Simulation summary

DFT (r2SCAN) gives orthorhombic ZrAl2O5 (space group Cmcm) (ε_biax = +1% in the (001) plane, all other strains zero) (remark: without LO-TO splitting) a highest phonon wavenumber at q = 0 (without LO–TO splitting) of 838 cm-1.

DFT-PBEsol predicts that orthorhombic InHg2RbSe4 (space group I222) (remark: without LO-TO splitting) has a highest phonon wavenumber at q = 0 (without LO–TO splitting) of 238 cm-1.

PET-OMat-S (machine-learned potential) predicts that trigonal NaKCsSb (space group P-3m1) (-3% strain applied along the [11-20] axis) (remark: without LO-TO splitting) has a highest phonon wavenumber at q = 0 (without LO–TO splitting) of 154 cm-1.

DFT-PBEsol predicts that tetragonal ReAgO4 (space group I-4) (remark: without LO-TO splitting) has a highest phonon wavenumber at q = 0 (without LO–TO splitting) of 962 cm-1. Experimentally, ReAgO4 (I41/a) has a highest zone-centre phonon of 943 cm⁻¹ (powder, Raman).

DFT-PBEsol predicts that trigonal V2Ag2MgBaO8 (space group P-3) (under uniaxial strain of +2.25% in the [1-100] direction, other dimensions fixed) (remark: without LO-TO splitting) has a highest phonon wavenumber at q = 0 (without LO–TO splitting) of 864 cm-1.

MACE-MPA-0+D3(BJ) (machine-learned potential) predicts that alpha-O (under 1.5 GPa) (remark: without LO-TO splitting) has a highest phonon wavenumber at q = 0 (without LO–TO splitting) of 1503 cm-1.

HISS+SOC predicts that cubic CuLa2Ge (space group Fm-3m) (remark: without LO-TO splitting) has a highest phonon wavenumber at q = 0 (without LO–TO splitting) of 135 cm-1.

GFN1-xTB (tight binding) gives monoclinic ZrS3 (space group P21/m) (+1.5% strain applied along the [010] axis) (remark: doubtful: it relaxed to a cell whose proportions differ from the given one's by over 8%; without LO-TO splitting) a highest phonon wavenumber at q = 0 (without LO–TO splitting) of 476 cm-1. Measurements on unstrained ZrS3 (ZrSe3 type, P21/m) find a highest zone-centre phonon of 530 cm⁻¹ (Ag mode, S-S pair stretch, Raman).

PET-OMat-S (machine-learned potential) predicts that MgNi3Ag2 (space group P-3m1) (remark: without LO-TO splitting) has a highest phonon wavenumber at q = 0 (without LO–TO splitting) of 280 cm-1.

DFT (r2SCAN) predicts that Ca2LaTaO6 (space group R-3) (remark: without LO-TO splitting) has a highest phonon wavenumber at q = 0 (without LO–TO splitting) of 764 cm-1.

DFT (r2SCAN) gives tetragonal TiHfO4 (space group I-4m2) (remark: without LO-TO splitting) a highest phonon wavenumber at q = 0 (without LO–TO splitting) of 684 cm-1.

DFT-PBEsol gives orthorhombic AgTiB (space group Cmcm) (+2.4% (100) biaxial strain) (remark: without LO-TO splitting) a highest phonon wavenumber at q = 0 (without LO–TO splitting) of 774 cm-1.